First-principles data

CsCdBr3 in P63/mmc, +3.6% shear strain between [11-20] and [1-100] / PBEsol / lowest zone-center optical phonon frequency (negative if imaginary) 20.24 cm^-1 / mean electronic dielectric constant ε∞ 3.570 / long-wavelength refractive index n∞ averaged over polarisation directions 1.889 [expt.: unstrained CsCdBr3 (P63/mmc): refractive index 1.76 (at 1000 nm, quoted in a review table)]
Nb3TiO8 in C2/m / MACE-MPA-0 (machine-learned potential) / lowest zone-center optical phonon frequency (negative if imaginary) -153.0 cm^-1
Mo3InTe3 in P63/m / PET-OMAD-S (machine-learned potential) / lowest zone-center optical phonon frequency (negative if imaginary) 36.18 cm^-1
VS2 in P-3m1 / vdW-DF-C09 / lowest zone-center optical phonon frequency (negative if imaginary) 253.4 cm^-1
LaYO3 in P-3m1 / LDA / lowest zone-center optical phonon frequency (negative if imaginary) 75.22 cm^-1 / mean electronic dielectric constant ε∞ 4.756 / long-wavelength refractive index n∞ averaged over polarisation directions 2.181 / linear birefringence (e-ray index minus o-ray index) -0.015
NiZnSn2 in P-3m1 / r²SCAN / lowest zone-center optical phonon frequency (negative if imaginary) 116.8 cm^-1
1T-SnSe2 in P-3m1, at 2 GPa / LDA / lowest zone-center optical phonon frequency (negative if imaginary) 140.5 cm^-1
MnFe in P-6m2 / MEAM (force field) / lowest zone-center optical phonon frequency (negative if imaginary) 124.3 cm^-1
TiTaC2 in Pmmn, +0.8% uniaxial strain along [100] / r²SCAN / lowest zone-center optical phonon frequency (negative if imaginary) 119.5 cm^-1
MoTe2, sheet, -0.5% biaxial strain in its plane / MACE-MPA-0 (machine-learned potential) / lowest zone-center optical phonon frequency (negative if imaginary) 110.2 cm^-1
ScInGa2O6 in P-3m1 / SevenNet-0 (machine-learned potential) / lowest zone-center optical phonon frequency (negative if imaginary) 91.15 cm^-1
cubic K3Sb in Fm-3m, under an applied pressure of 4 GPa / PBE+D3 / lowest zone-center optical phonon frequency (negative if imaginary) 91.80 cm^-1
Sc4GaN5 in C2/m / PET-OMat-S (machine-learned potential) / lowest zone-center optical phonon frequency (negative if imaginary) 100.8 cm^-1
TiSiC2 in P63mc, uniaxial ε_[1-100] = -4.5%, ε⊥ = 0 / SevenNet-l3i5 (machine-learned potential) / lowest zone-center optical phonon frequency (negative if imaginary) 70.31 cm^-1
Al3PAs2 in Imm2 / PBE / lowest zone-center optical phonon frequency (negative if imaginary) 96.24 cm^-1
RuScAl2O6 in R3 / SevenNet-0 (machine-learned potential) / lowest zone-center optical phonon frequency (negative if imaginary) 153.8 cm^-1